Simulation summary

Lu2O3 (P-3m1) | PBEsol | V/N: 12.2 Å^3/atom; vs lab value: Lu2O3 (I213): volume 13.94 Å³/atom (diffraction)
GeNiRuSi (P21) | PET-OMat-S (machine-learned potential) | V/N: 13.0 Å^3/atom
InGa2As3 (I-4m2) | PBE | V/N: 25.6 Å^3/atom
α-CaF2 | r2SCAN | V/N: 13.5 Å^3/atom; vs lab value: volume 13.59 Å³/atom (diffraction)
α-Al2O3 (R-3c) | MACE-MPA-0 (machine-learned potential) | V/N: 8.7 Å^3/atom; vs lab value: volume 8.53 Å³/atom (diffraction)
Ca2Sn (Pnma) | PBE | V/N: 32.0 Å^3/atom
Ge2S3Se (R-3m) | PET-OMAD-S (machine-learned potential) | V/N: 19.5 Å^3/atom
B3 MgO | PBE | V/N: 12.3 Å^3/atom; vs lab value: MgO (Fm-3m): volume 9.33 Å³/atom (diffraction)
orthorhombic tridymite (O2Si) (C2221) | rigid-ion Morse (force field) | V/N: 15.2 Å^3/atom; vs lab value: volume 15.08 Å³/atom (diffraction)
IrO8Pt2Rh (Pmmm) | PBE | V/N: 11.0 Å^3/atom
CoAgCu (P21/m) | PBE | V/N: 13.8 Å^3/atom
AgCuNa6O4 (R-3) | PBEsol+U | V/N: 15.2 Å^3/atom
Br2Cu (C2/m) | PBE+D3(BJ) | V/N: 24.5 Å^3/atom; vs lab value: volume 25.58 Å³/atom (293 K, diffraction)
CNb2Sb MAX phase (P63/mmc) | PBEsol | V/N: 15.5 Å^3/atom
SiC7 (P-43m) | PBEsol | V/N: 6.8 Å^3/atom
Bi4S3Se3 (P2/m) | LDA | V/N: 26.1 Å^3/atom
AgS2Sc (R3m) | PBEsol | V/N: 20.0 Å^3/atom
Al2AsP (P3m1) | SevenNet-0 (machine-learned potential) | V/N: 22.2 Å^3/atom
Bi2In2Ni3 (C2/m) | r2SCAN | V/N: 19.2 Å^3/atom
Pt2Se3Te3Zr (Cm) | rev-vdW-DF2 | V/N: 24.9 Å^3/atom
TiBiRu2O6 (R3) | MACE-MPA-0 (machine-learned potential) | V/N: 11.8 Å^3/atom
Ag3ClS3Te (R3m) | PBE+D3(BJ) | V/N: 24.3 Å^3/atom
NaTh3 (Pm-3m) | PET-OMat-S (machine-learned potential) | V/N: 32.1 Å^3/atom
C2TiV (R-3m) | PBE | V/N: 9.5 Å^3/atom
Sb4S3Se3 (Pmc21) | MACE-MPA-0+D3(BJ) (machine-learned potential) | V/N: 25.5 Å^3/atom
AlO4Ta (C2/c) | PBEsol | V/N: 9.4 Å^3/atom; vs lab value: AlO4Ta (C2/m): volume 11.73 Å³/atom (diffraction)
trirutile-type F6Li2Ti | LDA | V/N: 10.0 Å^3/atom; vs lab value: volume 10.64 Å³/atom (diffraction)
Br2ClCsGe (Cm) | PBE | V/N: 36.3 Å^3/atom
Co2Ir (P-3m1) | PBE | V/N: 12.4 Å^3/atom
HfO5W (Pm) | WC | V/N: 13.6 Å^3/atom
Mo3S4Te4V (Pm) | rVV10 | V/N: 22.2 Å^3/atom
PaSb2 (P4/nmm) | r2SCAN | V/N: 27.4 Å^3/atom